Task: estimate the DFT-r2SCAN result for the Lu-In compound Lu$_2$In in P6$_3$/mmc.
Answer: enthalpy of formation -0.41 eV/atom

Q: What does r²SCAN+U give for Li$_3$VP$_2$O$_8$ in C2/m?
A: The enthalpy of formation is -2.61 eV/atom.

Q: What does r²SCAN+rVV10 give for the Sr-Au-Zn compound Sr$_2$Au$_9$Zn$_3$ in C222?
A: The enthalpy of formation is -0.45 eV/atom.

Task: estimate the DFT-r2SCAN result for barium palladium platinum antimonide (BaPdPtSb$_2$) in P4/nmm.
Answer: enthalpy of formation -0.91 eV/atom

Q: What does HSE06+D3 give for Nd2GeI2 in P-3m1?
A: The enthalpy of formation is -1.43 eV/atom.

Task: estimate the DFT-r2SCAN result for Ba$_5$Si$_8$O$_{21}$ in C2/c.
Answer: enthalpy of formation -3.19 eV/atom

Q: What does DFT-PBEsol give for Pt$_2$Si (diplatinum silicide) in I4/mmm?
A: The enthalpy of formation is -0.75 eV/atom.
As measured, it has a formation enthalpy of -0.64 eV/atom (298.15 K, calorimetry).

Task: estimate the DFT-r2SCAN result for Nb2Te in C2/m.
Answer: enthalpy of formation -0.31 eV/atom

Q: What does DFT-r2SCAN give for double perovskite tricalcium tungstate?
A: The enthalpy of formation is -3.07 eV/atom.
In the lab, it shows a formation enthalpy of -2933 kJ/mol, or -3.0399 eV/atom (298 K).

Q: What does vdW-DF3-opt2 give for Bi$_2$GeTe$_4$ in R$\bar{3}$m?
A: The enthalpy of formation is -0.18 eV/atom.
In experiments on it, the formation enthalpy is -114 kJ/mol.

Task: estimate the r²SCAN+rVV10 result for lanthanum scandium sulfide (La$_3$ScS$_6$) in R$\bar{3}$.
Answer: enthalpy of formation -2.40 eV/atom

Q: What does HSE06+D3 give for β-indium monoselenide in P6$_3$/mmc?
A: The enthalpy of formation is -0.59 eV/atom.
In experiments on InSe (phase not stated), the formation enthalpy is -28 kcal/mol (298 K).

Q: What does r²SCAN+U give for calcium magnesium vanadium oxide (CaMg$_{30}$VO$_{32}$) in P4/mmm?
A: The enthalpy of formation is -3.01 eV/atom.

Task: estimate the DFT-r2SCAN result for FeAl6Ge2 in P-62m.
Answer: enthalpy of formation -0.02 eV/atom

Q: What does DFT-r2SCAN give for NaBa3O in Amm2?
A: The enthalpy of formation is -1.09 eV/atom.

Q: What does DFT-r2SCAN give for the Li-Ca-Ga compound LiCa$_2$Ga$_3$ in Cm?
A: The enthalpy of formation is -0.48 eV/atom.